Simulation summary

We ran QSGW with the vertex on zircon-type ScPO4 [I41/amd, #141] and found that its vertex-corrected QSGW band gap is 8.99 eV and its Eg^dir (QSGW + vertex) is 9.33 eV. In the lab, ScPO4 (I41/amd) shows an optical gap of 7.0 eV (single crystal, excitonic).
When rhombohedral ZnInPSe [R3m, #160] is calculated with QSGW with the vertex, the vertex-corrected QSGW band gap is 1.95 eV and the Eg^dir (QSGW + vertex) is 1.95 eV.
We ran QSGW with the vertex on Ba3Sc2O5Br2 [I4/mmm] and found that its vertex-corrected QSGW band gap is 6.92 eV and its Eg^dir (QSGW + vertex) is 7.16 eV.
We ran QSGW with the vertex on cubic BiRhTe [P213, #198] and found that its vertex-corrected QSGW band gap is 0.36 eV and its Eg^dir (QSGW + vertex) is 0.60 eV.
When Cu2ZnGeTeSe3 [Cm] is calculated with QSGW with the vertex, the vertex-corrected QSGW band gap is 0.77 eV and the Eg^dir (QSGW + vertex) is 0.77 eV.
When tetragonal YVO4 [I41/amd, #141] is calculated with QSGW with the vertex, the vertex-corrected QSGW band gap is 5.65 eV and the Eg^dir (QSGW + vertex) is 5.65 eV. Experimentally, it has a band gap of 3.8 eV and an optical gap of 3.7 eV (powder, 295 K, inflection point of the photoluminescence excitation edge).
When orthorhombic InI [Cmcm, #63] is calculated with QSGW with the vertex, the vertex-corrected QSGW band gap is 2.02 eV and the Eg^dir (QSGW + vertex) is 2.17 eV.
We ran QSGW with the vertex on zircon-type YAsO4 [I41/amd, #141] and found that its vertex-corrected QSGW band gap is 7.91 eV and its Eg^dir (QSGW + vertex) is 7.91 eV.
When Cd4ZnO5 [R3m] is calculated with QSGW with the vertex, the vertex-corrected QSGW band gap is 2.14 eV and the Eg^dir (QSGW + vertex) is 2.14 eV. When Cd0.8Zn0.2O (alloy, Fm-3m) is measured, the optical gap is 2.52 eV (film, Optical gap).
When monoclinic Cu2TiSe3 [C2/m, #12] is calculated with QSGW with the vertex, the vertex-corrected QSGW band gap is 0.76 eV and the Eg^dir (QSGW + vertex) is 0.99 eV.